{"compound": "ZrHfO4", "space_group": "P21/c", "system": "-1.5% uniaxial strain along [001]", "method": "MACE-MPA-0+D3(BJ) (machine-learned potential)", "remark": "without LO-TO splitting", "highest phonon wavenumber at q = 0 (without LO–TO splitting) [cm⁻¹]": 758}
{"compound": "Sr2NaSiI", "space_group": "P4mm", "system": "uniaxially strained by -2% along [001]", "method": "PBEsol", "remark": "without LO-TO splitting", "highest phonon wavenumber at q = 0 (without LO–TO splitting) [cm⁻¹]": 304}
{"compound": "MoReSe4", "space_group": "P-6m2", "method": "PBE+D3(BJ)", "remark": "without LO-TO splitting", "highest phonon wavenumber at q = 0 (without LO–TO splitting) [cm⁻¹]": 337}
{"compound": "Mg4N", "space_group": "Pm-3m", "method": "SevenNet-l3i5 (machine-learned potential)", "remark": "without LO-TO splitting", "highest phonon wavenumber at q = 0 (without LO–TO splitting) [cm⁻¹]": 496}
{"compound": "NiW", "space_group": "P4/mmm", "system": "-3.6% isotropic strain within the (001) plane", "method": "PBEsol", "remark": "without LO-TO splitting", "highest phonon wavenumber at q = 0 (without LO–TO splitting) [cm⁻¹]": 258}
{"compound": "Cd2HgS3", "space_group": "Imm2", "system": "-0.75% biaxial strain in the (001) plane", "method": "MACE-MPA-0+D3(BJ) (machine-learned potential)", "remark": "without LO-TO splitting", "highest phonon wavenumber at q = 0 (without LO–TO splitting) [cm⁻¹]": 278}
{"compound": "zinc blende SiGe", "system": "-0.75% isotropic strain within the (001) plane", "method": "GFN1-xTB (tight binding)", "remark": "without LO-TO splitting", "highest phonon wavenumber at q = 0 (without LO–TO splitting) [cm⁻¹]": 338, "measured": "Si0.5Ge0.5 (diamond-type random alloy, Fd-3m): highest zone-centre phonon 490 cm⁻¹ (film, 300 K, Raman scattering)"}
{"compound": "Mn3VO8", "space_group": "C2/m", "method": "PET-OMat-S (machine-learned potential)", "remark": "without LO-TO splitting", "highest phonon wavenumber at q = 0 (without LO–TO splitting) [cm⁻¹]": 700}
{"compound": "ZnMg3O4", "space_group": "P4/mmm", "system": "uniaxially strained by -2.4% along [001]", "method": "PBE", "remark": "without LO-TO splitting", "highest phonon wavenumber at q = 0 (without LO–TO splitting) [cm⁻¹]": 622}
{"compound": "MoTe2", "system": "sheet, isotropic in-plane strain of +2.4%", "method": "PBEsol", "remark": "without LO-TO splitting", "highest phonon wavenumber at q = 0 (without LO–TO splitting) [cm⁻¹]": 291}
{"compound": "Al2Ru", "space_group": "I4/mmm", "system": "uniaxially strained by -1.5% along [100]", "method": "PBE", "remark": "without LO-TO splitting", "highest phonon wavenumber at q = 0 (without LO–TO splitting) [cm⁻¹]": 439}
{"compound": "Al2Ga", "space_group": "I4/mmm", "method": "PET-OMAD-S (machine-learned potential)", "remark": "without LO-TO splitting", "highest phonon wavenumber at q = 0 (without LO–TO splitting) [cm⁻¹]": 280}
{"compound": "α-Ga2O3", "space_group": "R-3c", "method": "PET-OMat-S (machine-learned potential)", "remark": "without LO-TO splitting", "highest phonon wavenumber at q = 0 (without LO–TO splitting) [cm⁻¹]": 643, "measured": "Ga2O3 (corundum, R-3c): highest zone-centre phonon 686.7 cm⁻¹ (film, Raman scattering)"}
{"compound": "AlB2-type TaB2", "space_group": "P6/mmm", "system": "+1.12% shear strain between [11-20] and [1-100]", "method": "PET-MAD-S 1.6 (machine-learned potential)", "remark": "without LO-TO splitting", "highest phonon wavenumber at q = 0 (without LO–TO splitting) [cm⁻¹]": 842}
{"compound": "rhombohedral graphite (C)", "space_group": "R-3m", "system": "+2% biaxial strain in the (0001) plane, other dimensions held", "method": "rev-vdW-DF2", "remark": "without LO-TO splitting", "highest phonon wavenumber at q = 0 (without LO–TO splitting) [cm⁻¹]": 1439, "measured": "unstrained C (diamond, Fd-3m): highest zone-centre phonon 1332 cm⁻¹ (single crystal, Raman)"}
{"compound": "ScAl3C3", "space_group": "P63/mmc", "system": "+0.5% uniaxial strain along [0001]", "method": "r2SCAN", "remark": "without LO-TO splitting", "highest phonon wavenumber at q = 0 (without LO–TO splitting) [cm⁻¹]": 822}
{"compound": "t-ZrO2", "method": "PBE", "remark": "without LO-TO splitting", "highest phonon wavenumber at q = 0 (without LO–TO splitting) [cm⁻¹]": 620, "measured": "highest zone-centre phonon 648 cm⁻¹ (tetragonal, powder, Raman spectroscopy)"}
{"compound": "Ni2PdCo", "space_group": "I4/mmm", "method": "SevenNet-0 (machine-learned potential)", "remark": "without LO-TO splitting", "highest phonon wavenumber at q = 0 (without LO–TO splitting) [cm⁻¹]": 249}
{"compound": "GeS", "system": "sheet, isotropic in-plane strain of +1.5%", "method": "PBE", "remark": "without LO-TO splitting", "highest phonon wavenumber at q = 0 (without LO–TO splitting) [cm⁻¹]": 338}
{"compound": "CuAu-ordered InCuSe2", "method": "r2SCAN", "remark": "without LO-TO splitting", "highest phonon wavenumber at q = 0 (without LO–TO splitting) [cm⁻¹]": 209, "measured": "InCuSe2 (I-42d): highest zone-centre phonon 212 cm⁻¹ (unpolarised far-infrared reflectivity)"}
{"compound": "AlB2N2P", "space_group": "P3m1", "method": "PBE", "remark": "without LO-TO splitting", "highest phonon wavenumber at q = 0 (without LO–TO splitting) [cm⁻¹]": 958}
{"compound": "PbSnSSe", "space_group": "R3m", "method": "r2SCAN", "remark": "without LO-TO splitting", "highest phonon wavenumber at q = 0 (without LO–TO splitting) [cm⁻¹]": 189}
{"compound": "ZnCa2Ge3H2", "space_group": "Pm", "method": "PET-OMat-S (machine-learned potential)", "remark": "without LO-TO splitting", "highest phonon wavenumber at q = 0 (without LO–TO splitting) [cm⁻¹]": 1242}
{"compound": "BiCdMg2Cl3", "space_group": "P4/mmm", "method": "PET-OMAD-S (machine-learned potential)", "remark": "without LO-TO splitting", "highest phonon wavenumber at q = 0 (without LO–TO splitting) [cm⁻¹]": 291}
{"compound": "B2 MgLa", "space_group": "Pm-3m", "method": "PBEsol", "remark": "without LO-TO splitting", "highest phonon wavenumber at q = 0 (without LO–TO splitting) [cm⁻¹]": 204}
{"compound": "TiS2", "space_group": "P-3m1", "system": "-3% isotropic strain within the (0001) plane", "method": "GFN1-xTB (tight binding)", "remark": "doubtful: it relaxed to a cell whose proportions differ from the given one's by over 8%; without LO-TO splitting", "highest phonon wavenumber at q = 0 (without LO–TO splitting) [cm⁻¹]": 334}
{"compound": "HgAg2", "space_group": "I4/mmm", "method": "PET-OMAD-S (machine-learned potential)", "remark": "without LO-TO splitting", "highest phonon wavenumber at q = 0 (without LO–TO splitting) [cm⁻¹]": 145}
{"compound": "NbSiC2", "space_group": "P3m1", "method": "SevenNet-0 (machine-learned potential)", "remark": "without LO-TO splitting", "highest phonon wavenumber at q = 0 (without LO–TO splitting) [cm⁻¹]": 795}
{"compound": "half-Heusler SnNiZr", "space_group": "F-43m", "system": "+2% isotropic strain within the (001) plane", "method": "PBEsol", "remark": "without LO-TO splitting", "highest phonon wavenumber at q = 0 (without LO–TO splitting) [cm⁻¹]": 222}
{"compound": "Si5Ge3", "space_group": "P-43m", "system": "at 0.5 GPa", "method": "Tersoff (force field)", "remark": "without LO-TO splitting", "highest phonon wavenumber at q = 0 (without LO–TO splitting) [cm⁻¹]": 501}
{"compound": "MgCaAsI", "space_group": "Pmm2", "method": "PBEsol", "remark": "without LO-TO splitting", "highest phonon wavenumber at q = 0 (without LO–TO splitting) [cm⁻¹]": 336}
{"compound": "AgLiF2", "space_group": "R-3m", "method": "r2SCAN", "remark": "without LO-TO splitting", "highest phonon wavenumber at q = 0 (without LO–TO splitting) [cm⁻¹]": 489}